Calculated properties

When CdSe (P3221) is calculated with r²SCAN's bands fitted to HSE06's (with spin-orbit coupling), the HSE06+SOC band gap of the bands used (negative for band overlap) is 1.28 eV.

When ordered CuTe0.5S0.5 (P-4m2) is calculated with r²SCAN+rVV10 (remark: without scattering by electrons; metallic, and in good metals electrons carry most of the heat; the lattice part leaves out scattering by electrons, so may be too high), the r²SCAN Wiedemann-Franz electronic thermal conductivity κ_el at 300 K is 34.00 W/mK, the lattice thermal conductivity κ_a at 300 K from r2SCAN BTE calculations is 5.11 W/mK, the κ_L along b at 300 K (r2SCAN, phonon BTE) is 5.11 W/mK, the κ_L,c(300 K) from DFT (r2SCAN) + phonon BTE is 5.55 W/mK, the κ_L (avg., isotopically pure, 300 K, r2SCAN-BTE) is 5.34 W/mK and the κ_L along the highest-κ direction at 300 K (r2SCAN, BTE) is 5.55 W/mK.

We ran r²SCAN on CuInSiTe4 (I-4) and found that its crystallographic density D_x is 5.37 g/cc, its energy above the convex hull of competing phases is 9 meV per atom and its cohesive energy per atom is 3.11 eV per atom.

We ran r²SCAN on a (1 0 1)-oriented Cu2MnTe3 surface (Fdd2) and found that its E_surf is 0.23 J/m².

We ran the Boltzmann equation for a metal (r²SCAN, scaled by Ziman's formula, with PBEsol's spin-orbit correction) on HfZrC (C2/m) and found that its phonon-limited resistivity at 77 K from the Ziman formula (r2SCAN, including any spin-orbit correction) is 4.25 μΩ·cm.

We ran r²SCAN on CuAl2-type dimolybdenum boride and found that its calculated bandgap energy is 0.00 eV. Experiment gives it a band gap of 0 eV (a metal, no gap).

We ran BSE on r²SCAN on PrBi2O4Br (P4/mmm) and found that its linear dichroism in O K-edge XAS is 1.26 Mb and its Bethe-Salpeter exciton binding energy E_b of the first O 1s absorption peak is -1.6 eV.

When Sr3GeO5 (P4/ncc) is calculated with an independent-particle absorption spectrum (r²SCAN, shifted to HSE06's gap), the calculated absorption onset offset E_onset − E_g is 0.13 eV, the double refraction for 589 nm light is 0.012 and the n at 589 nm is 1.79.

When chalcopyrite copper aluminum diselenide is calculated with an optimally tuned hybrid (PBE-based), the tuned short-range exact-exchange mixing parameter is 27.3 % and the Wannier spread Ω of the orbital used for tuning is 3.39 Å².

When Zn3ScGaO6 (R3m) is calculated with TASK, the calculated offset of the lowest direct gap above the band gap from the TASK meta-GGA is 0.00 eV.

When Ga2Hf5N3 (R-3m) (compare: mixture) is calculated with PBEsol, the PBEsol equilibrium volume is 14.36 A^3/atom and the PBEsol formation enthalpy ΔH_f at 0 K is -1.346 eV per atom.

When Y5Te8 (C2/m) is calculated with r²SCAN, intrinsic part, bands filled at 300 K, the collinear spin Hall conductivity from r2SCAN with spins parallel to the spin current is 87 ħ/e S/cm and the spin Hall conductivity (r2SCAN) is 199 ħ/e S/cm.

We ran HSE06 on BaTe3O8 (C2/c) and found that its calculated direct band gap is 4.24 eV, its calculated electronic band gap E_g with SOC included is 4.19 eV, its crystallographic density D_x is 5.56 g/cc and its energy above the convex hull of competing phases is 8 meV per atom.

We ran r²SCAN+U on CuAu2RuO4 (P2/m) and found that its crystallographic density D_x is 10.24 g/cc, its energy above the convex hull of competing phases is 43 meV per atom and its density of states at the Fermi energy is 0.10 per eV per atom.

We ran HSE06 on ZnAl2Se2S2 (C2) and found that its enthalpy of formation is -1.07 eV per atom.

We ran r²SCAN on a (0 1 1)-oriented Li2Ni5O9 surface (P1) (remark: may be polar) and found that its E_surf is 0.87 J/m².

When Th2NiC2 (I4/mmm) is calculated with r²SCAN+rVV10, the crystallographic density D_x is 10.50 g/cc, the energy above the convex hull of competing phases is -58 meV per atom, the cohesive energy per atom is 7.08 eV per atom and the density of states at the Fermi energy is 0.27 per eV per atom.

When NaErP2S6 (P-1) is calculated with HSE06 (remark: 4f levels left out), the calculated direct band gap is 3.62 eV.

When Sr3Nb4O12 (Im-3m) is calculated with r²SCAN, the volume per atom is 13.5 A^3/atom.

We ran r²SCAN+U on a (1 1 -1)-oriented Ag2NiMnO4 surface (P2/m) and found that its E_surf is 0.91 J/m².

We ran r²SCAN on HfCoGe (Pnma) and found that its volume per atom is 15.1 A^3/atom.

When K4GeSe4 (Pnma) is calculated with r²SCAN+rVV10, the volume per atom is 34.1 A^3/atom.

When Ca2Ir3O8 (R-3m) is calculated with r²SCAN (remark: the magnetic order is undecided), the magnetic moment is 0.08 μB per atom.

When ordered HgSn0.5Si0.5P2 (I-4) is calculated with r²SCAN with spin-orbit coupling, the energy separation between the valence-band maximum and the split-off band in r2SCAN is 0.095 eV, the VBM spin splitting (r2SCAN) is 0.000 meV, the linear spin-splitting coefficient at the valence band maximum (r2SCAN) is 0.11 eV Å, the Rashba-like share of the spin pattern at the top of the valence band (r2SCAN meta-GGA) is 0.00 % and the r2SCAN share of the spin texture along one axis near the VBM is 50 %.